Computed values

K2ZrTiO6 (Cm), +0.8% strain applied along the [100] axis | HSE06 (remark: doubtful) | harmonic average of the effective mass of holes over crystal directions: 4.745 m_e
C4H6N4O3S2 (P-1), under an applied pressure of 6 GPa | r2SCAN+D3(BJ)-ATM (remark: doubtful) | harmonic average of the effective mass of holes over crystal directions: 4.037 m_e
Ge2Bi2Se5, 2D slab | HSE06 (remark: doubtful) | harmonic average of the effective mass of holes over crystal directions: 1.030 m_e
C8H8O2S2 (P-1) | r²SCAN (remark: doubtful) | harmonic average of the effective mass of holes over crystal directions: 3.243 m_e
MoSe2 (P-6m2), under an applied pressure of 4 GPa | r2SCAN+rVV10 | harmonic average of the effective mass of holes over crystal directions: 0.887 m_e; vs expt.: MoSe2 (P63/mmc): hole mass = 0.6 m_e (monolayer, 80 K, micro-ARPES)
C10H6O6 (C2/c) | LDA (remark: doubtful) | harmonic average of the effective mass of holes over crystal directions: 3.741 m_e
BaSrAl2F10 (C2), fixed BaSrGa2F10 cell | PBEsol (remark: doubtful) | harmonic average of the effective mass of holes over crystal directions: 7.585 m_e
CsY2TlTe4 (P-6m2) | PBEsol | harmonic average of the effective mass of holes over crystal directions: 0.542 m_e
Ga4Al3N2As5 (Imm2) | r²SCAN (remark: doubtful: the gap is so narrow that the bands may be inverted) | harmonic average of the effective mass of holes over crystal directions: 0.130 m_e
BaSrAu2S2F2 (P4mm) | LDA | harmonic average of the effective mass of holes over crystal directions: 0.536 m_e
CaGeSe2O8 (R-3m), fixed CaGeS2O8 cell | EV93 | harmonic average of the effective mass of holes over crystal directions: 1.764 m_e
CsAuHgTe2 (Cmme) | WC (remark: doubtful: it relaxed to a cell whose proportions differ from the given one's by over 8%) | harmonic average of the effective mass of holes over crystal directions: 0.379 m_e
Mg5S3Se2 (Cm) | PBEsol | harmonic average of the effective mass of holes over crystal directions: 0.894 m_e
CaMgPH (R-3m), +2% equibiaxial strain in (0001) | PBEsol | harmonic average of the effective mass of holes over crystal directions: 0.375 m_e | strain energy: 5.473 meV/atom | mean in-plane normal stress in the tension-positive convention: 2.423 GPa
ZnSnO2 (Pmmn) | revTPSS (remark: doubtful) | harmonic average of the effective mass of holes over crystal directions: 0.698 m_e
Mg3Hg2Te5 (I-4m2) | mTASK | harmonic average of the effective mass of holes over crystal directions: 0.444 m_e
NaLiZnO2 (P3m1), -3.6% uniaxial strain along [0001] | TASK | harmonic average of the effective mass of holes over crystal directions: 1.949 m_e
LiAlSe2 (I-42d), uniaxial ε_[100] = -2.4%, ε_⊥ = 0 | PBEsol | harmonic average of the effective mass of holes over crystal directions: 0.534 m_e | strain energy: 2.689 meV/atom | longitudinal stress in uniaxial tension (+) or compression (−): -1.391 GPa
Li2HgGeS2Se2 (Fmm2) | SCAN+rVV10 (remark: doubtful) | harmonic average of the effective mass of holes over crystal directions: 1.085 m_e
C12H12P2S2 (P-1), under an applied pressure of 3 GPa | rVV10 | harmonic average of the effective mass of holes over crystal directions: 1.399 m_e
NbOBr3 (Aem2), fixed VOBr3 cell | r²SCAN | harmonic average of the effective mass of holes over crystal directions: 2.240 m_e
SrAsH (R3m), +0.75% equibiaxial strain in (0001) | PBEsol+D3 | harmonic average of the effective mass of holes over crystal directions: 0.230 m_e | strain energy: 0.448 meV/atom | mean in-plane normal stress in the tension-positive convention: 0.538 GPa
C14H14Cl2HgN2O (P-1) | TASK (remark: doubtful) | harmonic average of the effective mass of holes over crystal directions: 3.555 m_e
W2S3Se (Cm), ε_biax = +2.4% in the (100) plane, all other strains zero | GFN1-xTB (tight binding) (remark: doubtful: it relaxed to a cell whose proportions differ from the given one's by over 8%) | harmonic average of the effective mass of holes over crystal directions: 0.592 m_e | strain energy: 14.03 meV/atom | mean in-plane normal stress in the tension-positive convention: 5.160 GPa
WGeO4 (Pnna), +1% equibiaxial strain in (001) | r²SCAN (remark: doubtful) | harmonic average of the effective mass of holes over crystal directions: 2.791 m_e
Cd2ZnS2Se (P3m1), under an applied pressure of 3 GPa | r²SCAN | harmonic average of the effective mass of holes over crystal directions: 0.369 m_e
C2H8N6NiS2 (P21/c), under an applied pressure of 2 GPa | rVV10 (remark: doubtful) | harmonic average of the effective mass of holes over crystal directions: 4.556 m_e
C6H8N2 (P21/c) | r2SCAN+D3(BJ) | harmonic average of the effective mass of holes over crystal directions: 1.719 m_e
C4H8N2O2Se (P-1), -1% equibiaxial strain in (010) | PBEsol+D3(BJ) (remark: doubtful: the cell may not be fully relaxed) | harmonic average of the effective mass of holes over crystal directions: 3.734 m_e
C12H16NiO2Se8 (P-1) | TM (remark: doubtful) | harmonic average of the effective mass of holes over crystal directions: 2.100 m_e
La2AgAuO4 (P-1), -1% uniaxial strain along [010] | r²SCAN (remark: doubtful) | harmonic average of the effective mass of holes over crystal directions: 0.857 m_e
MgTiF6 (Fm-3m) | r²SCAN (remark: doubtful) | harmonic average of the effective mass of holes over crystal directions: 3.053 m_e